{"compound": "C2 Hf1 Si1", "space_group": "P6₃mc", "method": "DFT (PBEsol)", "hole mass (harmonic mean over directions) [m_e]": 1.197}
{"compound": "hexagonal GST-147", "space_group": "P3̄m1", "method": "r2SCAN+rVV10", "volume [Å³/atom]": 31.7}
{"compound": "A15 Nb₃Ga", "method": "TPSS", "remark": "doubtful: it includes the strain energy of another functional's geometry", "formation energy [eV/atom]": -0.22}
{"compound": "Ge1 P2 Pb1", "space_group": "R3m", "method": "PBE+D3(BJ)", "formation energy [eV/atom]": 0.16}
{"compound": "TeMoO6", "space_group": "P4/mbm", "system": "at 5 GPa", "method": "HSE06@PBE", "theoretical smallest direct gap [eV]": 2.269}
{"compound": "Cd1 O6 Sr2 Te1", "space_group": "C2/m", "method": "PET-OMat-S (machine-learned potential)", "volume [Å³/atom]": 14.3}
{"compound": "C8 Ge1 Si7", "space_group": "P3m1", "method": "revPBE", "hole mass (harmonic mean over directions) [m_e]": 0.623}
{"compound": "PbMnO₃ (lead manganite)", "space_group": "P6₃/mmc", "method": "DFT (PBE)", "lowest optical phonon at the zone centre (negative if imaginary) [cm⁻¹]": -98.13}
{"compound": "Hf1 O6 Pb2 Ti1", "space_group": "I4mm", "method": "MACE-MPA-0 (machine-learned potential)", "lowest optical phonon at the zone centre (negative if imaginary) [cm⁻¹]": -46.34}
{"compound": "Ag1 Ca2 Co1", "space_group": "P4/mmm", "method": "optB88-vdW", "volume [Å³/atom]": 21.7}
{"compound": "AgAl5Te8", "space_group": "F-43m", "method": "DFT (PBE)", "formation energy [eV/atom]": -0.35}
{"compound": "NbVCSi", "space_group": "R3m", "method": "DFT (PBEsol)", "volume [Å³/atom]": 12.6}
{"compound": "As1 Ni1 O4 Tl2", "space_group": "P2₁", "method": "r2SCAN meta-GGA", "theoretical gap between filled and empty bands at the mesh's k-points, which can be wider than the band gap (0 if under 0.1 eV) [eV]": 1.11}
{"compound": "zincblende copper(I) chloride", "space_group": "F4̄3m", "system": "initialized as B3 (zinc blende)", "method": "GFN1-xTB (tight binding)", "volume [Å³/atom]": 20.9, "experiment": "volume 19.90 Å³/atom (diffraction)"}
{"compound": "CdI₂ (cadmium iodide)", "system": "ultrathin sheet", "method": "DFT (PBEsol)", "theoretical band gap [eV]": 2.44}
{"compound": "Be1 Cd3 O4", "space_group": "I4̄2m", "method": "PET-OMat-S (machine-learned potential)", "volume [Å³/atom]": 13.7}
{"compound": "In2GaAlO6", "space_group": "Cm", "system": "-2% biaxial strain in the (001) plane", "method": "DFT (PBEsol)", "volume [Å³/atom]": 11.4}
{"compound": "SrCaHf2O6", "space_group": "P4/mmm", "method": "DFT (PBEsol)", "mean electron effective mass [m_e]": 0.47}
{"compound": "Bi1 S4 V1", "space_group": "P2/m", "system": "+1.5% [010] uniaxial strain", "method": "PBE+D3(BJ)", "remark": "doubtful", "spin polarisation near the Fermi level [%]": 37.98}
{"compound": "cubic strontium titanate", "system": "-1% [110] uniaxial strain", "method": "DFT (PBEsol)", "lowest optical phonon at the zone centre (negative if imaginary) [cm⁻¹]": -95.15}
{"compound": "baddeleyite-type titanium dioxide", "space_group": "P2₁/c", "method": "r2SCAN meta-GGA", "remark": "doubtful: it includes the strain energy of another functional's geometry", "formation energy [eV/atom]": -3.29, "experiment": "TiO2 (phase not stated): formation enthalpy -218 kcal/mol (291 K, crystalline)"}
{"compound": "rocksalt titanium nitride", "space_group": "Fm3̄m", "method": "SevenNet-0 (machine-learned potential)", "bulk modulus [GPa]": 296, "experiment": "bulk modulus 325 GPa (cubic)"}
{"compound": "InTe (indium monotelluride)", "space_group": "Fm3̄m", "system": "pressurized to 2 GPa", "method": "DFT (PBEsol)", "lattice constant a [Å]": 6.084, "density [g/cm³]": 7.152, "mean distance to the nearest neighbour [Å]": 3.042, "shortest distance from In to its first shell of neighbours [Å]": 3.042, "longest distance from In to its first shell of neighbours [Å]": 3.042, "change in volume [%]": -3.727, "experiment": "InTe (Fm-3m) at ambient pressure: a = 6.177 Å (298 K); InTe (tetragonal, I4/mcm) at ambient pressure: density 6.29 g/cm³"}
{"compound": "GaAl2Sb2As", "space_group": "P3m1", "system": "+3% biaxial strain in the (10-10) plane", "method": "r2SCAN meta-GGA", "volume [Å³/atom]": 28.2}
{"compound": "Ru2IrNiSi8", "space_group": "P2/m", "system": "-0.5% biaxial strain in the (001) plane", "method": "r2SCAN meta-GGA", "density of states within about 0.4 eV of the Fermi level [states/eV per atom]": 0.392, "energy relative to the unstrained cell [meV/atom]": 0.324, "mean in-plane stress, positive in tension [GPa]": -0.625}
{"compound": "CuInPI", "space_group": "I212121", "system": "+1.5% biaxial strain in the (100) plane", "method": "DFT (PBEsol)", "volume [Å³/atom]": 26.6}
{"compound": "Y6ScInN8", "space_group": "R-3m", "method": "PET-OMAD-S (machine-learned potential)", "formation energy [eV/atom]": -1.64}
{"compound": "GePb2O6", "space_group": "C2", "method": "mBJ", "theoretical smallest direct gap [eV]": 1.411}
{"compound": "B3 zinc oxide", "system": "+1.6% [111] uniaxial strain", "method": "GW (G0W0@PBE)", "theoretical smallest direct gap [eV]": 1.622, "experiment": "unstrained ZnO (zinc blende, F-43m): band gap 3.27 eV"}
{"compound": "GaAl2As3", "space_group": "Cc", "method": "DFT (PBE)", "hole mass (harmonic mean over directions) [m_e]": 0.192}
{"compound": "Bi2 Ca1 Mn1", "space_group": "P4/nmm", "method": "DFT (PBE)", "remark": "not the ground state", "net magnetic moment [μB/atom]": 0.93}
{"compound": "Cl3 Fe1 K1", "space_group": "Pnma", "system": "(010)-plane biaxial strain: -1.5%", "method": "MACE-MPA-0 (machine-learned potential)", "energy relative to the unstrained cell [meV/atom]": 1.419, "mean in-plane stress, positive in tension [GPa]": -0.610}